crystal	space group	case	lab value	theory	remark	result
CsNdTe$_{2}$	#166	-	volume 40.78 Å³/atom (diffraction)	r2SCAN+rVV10	-	V/N 41.1 A^3/atom
Li$_{2}$CoGeS$_{4}$	#7	-	-	r2SCAN and HSE06	-	second-order elastic constant C$_{46}$ -0.8 GPa
Sr$_{4}$OBr$_{6}$	#186	calculated at 300 K	-	r2SCAN+rVV10	-	lattice thermal conductivity κ$_{L}$ 0.83 W/m·K; isotopically pure lattice thermal conductivity 0.84 W/m·K; phonon thermal conductivity κ$_{ph}$ in grains of size 100 nm 0.71 W/m·K; lattice thermal diffusivity 0.60 mm²/s; volumetric specific heat at constant volume 1.39 MJ/(m³ K); C$_{v}$-weighted anharmonic phonon linewidth as % of frequency 3.1
Y$_{2}$Si(PO$_{4}$)$_{2}$(P$_{2}$O$_{7}$)	#18	positive charge carriers (holes)	-	HSE06 + SOC	-	Seebeck coefficient at 600 K and a carrier concentration of 1e+18 cm⁻³ 739 uV/K; Seebeck coefficient at 600 K and a carrier concentration of 1e+19 cm⁻³ 540 uV/K; Seebeck coefficient at 600 K and a carrier concentration of 1e+20 cm⁻³ 343 uV/K; Seebeck coefficient at 600 K and a carrier concentration of 1e+21 cm⁻³ 152 uV/K
InAl(BO3)2	R-3	-	-	r2SCAN	-	V/N 9.1 A^3/atom
ScGaO3	P63cm	-	-	r2SCAN	-	max. thickness-shear k² 0.5 %; largest thin-film piezoelectric coefficient e$_{31}$,f 0.29 C m⁻²; maximum energy harvesting figure of merit 0.7 GPa
CaYAgTe2Se	Cmcm	-	-	r2SCAN+rVV10	without LO-TO splitting	maximum zone-center phonon frequency (no LO-TO splitting) 183 cm⁻¹
BaNiP$_{2}$O$_{7}$	#2	calculated at 600 K	-	r2SCAN+U	-	phonon frequency at which cumulative κ$_{lat}$ reaches 50% of the total 52 cm⁻¹; phonon frequency at which cumulative κ$_{lat}$ reaches 90% of the total 303 cm⁻¹
La$_{2}$MoO$_{6}$	#14	calculated at 300 K	-	r2SCAN	-	κ$_{L}$ along a 1.6 W/m·K; lattice thermal conductivity along [010] 1.8 W/m·K; phonon thermal conductivity parallel to c 1.4 W/m·K
CrP	Pnma	-	-	r2SCAN	-	lattice vibrational free energy at 50 K 50 meV atom⁻¹; lattice vibrational free energy at 100 K 49 meV atom⁻¹; lattice vibrational free energy at 200 K 40 meV atom⁻¹; lattice vibrational free energy at 298 K 21 meV atom⁻¹; lattice vibrational free energy at 600 K -74 meV atom⁻¹; lattice vibrational free energy at 1000 K -259 meV atom⁻¹
Ba2MgGe2O7	P-421m	at 300 K	-	r2SCAN	-	median heat-carrier MFP 45 nm; v$_{median}$ of heat-carrying phonons 2.4 km s⁻¹; median lifetime of heat-carrying phonons 15 ps
ScRuGa$_{3}$	#221	-	-	r2SCAN	-	EPC constant λ 0.31; Σλ_ν/λ for the three lowest phonon branches (ν = 1–3) 16 %; superconducting transition temperature 0.00 K; anisotropic superconducting transition temperature 0.00 K; Sommerfeld constant γ including the electron-phonon factor (1 + λ) 3.8 mJ/(K² mol of formula units); density of states at the Fermi level for both spins 0.25 per eV per atom
CrP$_{2}$F	#63	-	-	r2SCAN	has imaginary modes	wavenumber of the most imaginary phonon mode -58 cm⁻¹; frequency of the highest phonon mode 477 cm⁻¹
Ca3Al2N4	Pnna	at 300 K	-	r2SCAN	-	third- to second-order force ratio F$_{3}$/F$_{2}$ in percent at classical thermal displacements 14; percentage share of four-phonon interactions in the scattering of heat-conducting phonons 6; coherence contribution to lattice thermal conductivity in percent 18
A15 Nb$_{3}$Ir	-	calculated at 600 K	-	r2SCAN	metallic, and in good metals electrons carry most of the heat; by r2SCAN, their part is 24 W/(m K) at 300 K; the lattice part leaves out scattering by electrons, so may be too high	lattice thermal conductivity κ$_{L}$ 16 W/m·K; isotopically pure lattice thermal conductivity 16 W/m·K; phonon thermal conductivity κ$_{ph}$ in grains of size 100 nm 12 W/m·K; lattice thermal diffusivity 6.8 mm²/s; volumetric specific heat at constant volume 2.39 MJ/(m³ K); C$_{v}$-weighted anharmonic phonon linewidth as % of frequency 0.50
CdGaSbS	#160	positive charge carriers (holes)	-	HSE06 + SOC	-	highest power factor normalised by the relaxation time at 900 K with a Seebeck coefficient of magnitude no less than 100 microvolts per K 16 ×10¹⁰ W/(m K² s)